formula & space group & method & remark & volume per atom [A^3/atom] & experiment \\
\hline
cubic lanthanum iron oxide & Pm$\bar{3}$m, cubic & TM & doubtful & 11 & LaFeO3 (Pnma): volume = 12.10 Å³/atom (50 K, diffraction) \\